First-principles data

When O4Pb2V (I4/mmm) is calculated with TM, the magnetic moment is 0.14 μ_B/atom.
When 1T-vanadium disulfide (+2.4% strain along the [11-20] axis, no transverse cell relaxation) is calculated with DFT-r2SCAN, the magnetic moment is 0.33 μ_B/atom.
When L12 Co3Pt is calculated with r2SCAN+SOC, the magnetic moment is 1.57 μ_B/atom.
We ran DFT-PBEsol on FePtCoNi5 (P4/mmm) and found that its magnetic moment is 1.01 μ_B/atom.
We ran SCAN on WFe2Ni (P4/mmm) (at 5 GPa) and found that its magnetic moment is 0.49 μ_B/atom.
When MoSe3TeV (P3m1) is calculated with revTPSS, the magnetic moment is 0.15 μ_B/atom.
When GdTaO4 (P2/c) (+1% biaxial strain in the (001) plane) is calculated with DFT-HSE06, the magnetic moment is 1.17 μ_B/atom. In the lab, unstrained GdTaO4 (C2/c) shows a saturation moment per atom of 1.147 μB (powder, saturating magnetisation at 2 K and 9 T).
We ran r2SCAN+rVV10 on CrCuTe4 (P2/m) (-3% (100) biaxial strain) and found that its magnetic moment is 0.45 μ_B/atom.